Simulation summary

[HSE06+D3(BJ)] Se₂Te [C2/m], +2% uniaxial strain along [001]: computed energy gap = 0.28 eV
[HSE] Ba₂CaNa₃P₂Sb [Amm2]: computed energy gap = 1.59 eV
[CAM-B3LYP] Al3PAsSb [C222]: computed energy gap = 4.14 eV
[HSE] CdY2Ag [P4/mmm]: computed energy gap = 0.00 eV
[DFT-LDA] O₆Sc₂SnZn [R3], -1% uniaxial strain along [0001]: computed energy gap = 3.01 eV
[HISS] W2ZnO4 [Fd-3m], -2.25% biaxial strain in the (111) plane, other dimensions held: computed energy gap = 0.00 eV
[DD-r2SCANH] AsBa₃Br₃P₂Sr₃ [Cm]: computed energy gap = 2.65 eV
[rVV10] MoReS₆Ti [Cm]: computed energy gap = 0.00 eV
[HSE] Ag₂Cs₃I [P4/mmm]: computed energy gap = 0.42 eV
[GGA-PBEsol] LaOs₂Si₂ [I4/mmm], on the lattice of TbOs2Si2: computed energy gap = 0.00 eV
[PBE0] ordered AlP₀.₄As₀.₆ [I4̄m2], -1% biaxial strain in the (110) plane: computed energy gap = 2.69 eV
[HSE] 2H-tungsten diselenide [P6₃/mmc], +3% biaxial strain in the (0001) plane: computed energy gap = 1.11 eV; vs experiment: WSe2 (P63/mmc): band gap = 1.2 eV (n-type)
[HSE] CdPdRhSc [F4̄3m]: computed energy gap = 0.00 eV
[HSE] BiInSe₂ [R3m]: computed energy gap = 0.81 eV
[HSE] TaRu2 [Cmmm]: computed energy gap = 0.00 eV
[r²SCAN] La₂O₆SnTi [P2₁/c]: computed energy gap = 1.21 eV
[DFT-LDA] zirconium monosilicide (ZrSi) [P2₁/m]: computed energy gap = 0.00 eV; vs experiment: ZrSi (phase not stated): band gap = 0 eV (metallic, no gap)
[HSE] Al₃NbRh₂ [P4/mmm]: computed energy gap = 0.00 eV
[GGA-PBEsol] Ca₂PbSn₃Te₆ [C2] (remark: doubtful: it relaxed to a cell whose proportions differ from the given one's by over 8%): computed energy gap = 0.61 eV
[HSE] Bi₂P₆Sn₃ [R3m]: computed energy gap = 0.00 eV
[HSE12s] Ag₂CdS₄Sn [Pm], +4.5% uniaxial strain along [100]: computed energy gap = 0.58 eV
[HSE] W2MnS4Se2 [P3m1] (remark: not the ground state): computed energy gap = 0.00 eV
[WC] ordered Sn₀.₁₂₅Ge₀.₆₂₅Si₀.₂₅ [R3m]: computed energy gap = 0.00 eV
[GW (G0W0 from PBEsol)] H2Pb2SOI2 [Cm]: computed energy gap = 2.75 eV
[rVV10] ordered In₀.₅Al₀.₅P [I4̄2d], +3% biaxial strain in the (001) plane: computed energy gap = 1.13 eV; vs experiment: In0.5Al0.5P (zincblende random alloy, F-43m): smallest direct gap = 2.6 eV (film, low-temperature optical absorption)
[HSE] CoNi₅ [P6̄2m], on the lattice of CoPd5: computed energy gap = 0.00 eV
[DFT-LDA] Co₂MgTa [P4/mmm], +0.8% biaxial strain in the (001) plane: computed energy gap = 0.00 eV
[ωB97X] HfTi3O8 [C222]: computed energy gap = 8.79 eV
[DFT-LDA] Cd₅MgSe₄Te₂ [P3m1] (remark: doubtful: the gap is so narrow that the bands may be crossed or inverted): computed energy gap = 0.03 eV
[AK13] tetragonal yttrium niobate [I4₁/a]: computed energy gap = 4.19 eV; vs experiment: YNbO4 (monoclinic fergusonite, C2/c): band gap = 4.56 eV (powder, 300 K, diffuse reflectance)
[HSE] Al₂Bi₂Sr [P6₃/mmc]: computed energy gap = 0.00 eV
[DD-r2SCANH] strontium disulfide (SrS₂) [C2/c], on the lattice of CaS2: computed energy gap = 2.90 eV; vs experiment: SrS2 (C2/c): band gap = 2.47 eV (nanostructure, diffuse reflectance)